Formula  Space group  Theory  Remark  Result  expt.
Bi1 Fe1 O6 Sr1 Ti1  R3  r²SCAN+U  -  size of the spin moment per iron atom with spin-orbit interaction included 3.97 μ_B  -
MgAl2I8  C2/m  r²SCAN+rVV10  -  aluminum 3p occupation number per atom 1.8; iodine 5p occupation number per atom 5.3; normalized first moment of the occupied I 5p projected density of states about the VBM -1.53 eV  -
Cl1 O3 Ra2 Sc1  P4/nmm  HSE  -  computed band gap 5.01 eV  -
Pt4 Sc3 Zn4  Immm  r²SCAN  -  Fermi-level DOS projected onto Sc 3d orbitals (per eV per Sc atom) 0.70; Fermi-level DOS projected onto Pt 5d orbitals (per eV per Pt atom) 0.14; Fermi-level DOS projected onto Zn 3d orbitals (per eV per Zn atom) 0.008  -
Hf1 Ni1 Y1  P4/nmm  r²SCAN  -  Fermi-level DOS projected onto Y 4d orbitals (per eV per Y atom) 1.18; Fermi-level DOS projected onto Hf 5d orbitals (per eV per Hf atom) 0.77; Fermi-level DOS projected onto Ni 3d orbitals (per eV per Ni atom) 0.30  -
Be1 I4 Zn1  I222  r²SCAN with spin–orbit coupling  -  energy separation of the spin-split valence bands 0.00 meV; α (VB spin splitting) 0.07 eV Å; spin splitting of the conduction band 0.00 meV  -
Mo3 Nb1 Ta4  Pmmm  r²SCAN  -  reflectance at a wavelength of 450 nm 51 %; reflectance at a wavelength of 550 nm 50 %; reflectance at a wavelength of 633 nm 54 %; reflectance at a wavelength of 650 nm 56 %  -
Ga1 Mn4 V5  P4/mmm  r²SCAN  -  plasma frequency 3.00 eV; rms Fermi velocity ⟨v_F²⟩^(1/2) 2.57 ×10⁵ m/s; interconnect figure of merit ρλ 17.1 ×10⁻¹⁶ Ω m²; plasma frequency along the direction where it is lowest 0.37 eV; maximum plasma frequency 3.67 eV; ρ0λ along the best axis 11.5 ×10⁻¹⁶ Ω m²  -
Ni2 Rh1 Sn4  R3̄m  r²SCAN  -  enthalpy of formation -0.24 eV atom⁻¹  -
LaMn4Al8  I4/mmm  r²SCAN  -  volume per atom 16.2 A^3/atom  -
As2 O6 Pu1 Rb2  C2/m  r²SCAN  -  Nv at 300 K 3.7e+20 per cm³; VB1–VB2 splitting in the spin channel of the VBM 0.00 eV; energy separation between the spin-up and spin-down valence-band maxima 0.55 eV  -
Br4 Cs2 F2 Np1  C2/m  r²SCAN+U  -  volume per atom 33.9 A^3/atom  -
Br6 Rb1 Sr1 V1  P3̄1c  r²SCAN+U+rVV10  -  enthalpy of formation -1.67 eV atom⁻¹  -
Bi2 Rh1  P2₁/c  r²SCAN  -  worst-axis ρ0λ 121 ×10⁻¹⁶ Ω m²  -
C₇H₇Cl₂NO₂S  P1̄  r²SCAN+rVV10 shifted to the HSE06 gap  -  n∞ 1.78; electronic dielectric constant 3.17; real refractive index (589 nm) 1.82; Δn(λ → ∞) 0.382; refractive-index anisotropy at 589 nm 0.430; νd 25  -
Al1 Ga4 Y2 Zn3  P4̄m2  r²SCAN  -  bulk modulus 86 GPa  -
Ga2 Mg6 Zn1  Immm  r²SCAN  -  Mg–Ga nearest-neighbor distance 2.79 Å; Mg–Zn nearest-neighbor distance 2.79 Å  -
C₂₂H₁₉NOSe  P1  r²SCAN+rVV10  -  effective mass of electrons 11.00 m_0  -
dysprosium(III) oxide  R3̄c  r²SCAN shifted to the HSE06 gap  -  n∞ 1.93; electronic dielectric constant 3.71; real refractive index (589 nm) 1.96; Δn(λ → ∞) 0.048; refractive-index anisotropy at 589 nm 0.051; νd 44  Dy2O3 (Ia-3): refractive index = 1.9757 (single crystal, at 589.3 nm, small-prism refractometry); Dy2O3 (phase not stated): electronic permittivity = 3.42 (optical-region permittivity, evaporated thin film, amorphous or polycrystalline)
C10H6N2O4S  P-1  r²SCAN with spin–orbit coupling  -  energy separation of the spin-split valence bands 0.00 meV; α (VB spin splitting) 0.00 eV Å; spin splitting of the conduction band 0.00 meV; coefficient α of the linear-in-k spin splitting in the conduction band 0.00 eV Å  -
Pd8AuSn6  R-3  r²SCAN  -  worst-axis ρ0λ 14.5 ×10⁻¹⁶ Ω m²  -
Ni4 Sn2 Y3  C2/m  r²SCAN  -  average Bader charge of Y 1.62 e; average Bader charge of Ni -0.90 e; average Bader charge of Sn -0.63 e  -
Cr1 Mn1 Pd14  P4/mmm  r²SCAN  -  EFG tensor eigenvalue Vzz for Cr 0.70 ×10²¹ V/m²; asymmetry parameter of the electric field gradient at Cr 0.00; magnitude of the Cr quadrupole coupling constant 2.53 MHz; Cr NQR frequency ν_NQR (highest line) 1.26 MHz; EFG tensor eigenvalue Vzz for Mn -0.27 ×10²¹ V/m²; asymmetry parameter of the electric field gradient at Mn 0.00  -
Ti6WRh5  Cmmm  r²SCAN  metallic, and in good metals electrons carry most of the heat  bulk/shear modulus ratio 3.51; longitudinal elastic wave velocity (vl) 5.56 km/s; shear-wave speed cs 2.53 km/s; average sound velocity 2.85 km/s; T_Debye 345 K; minimum lattice thermal conductivity κ_min 0.98 W/m-K  -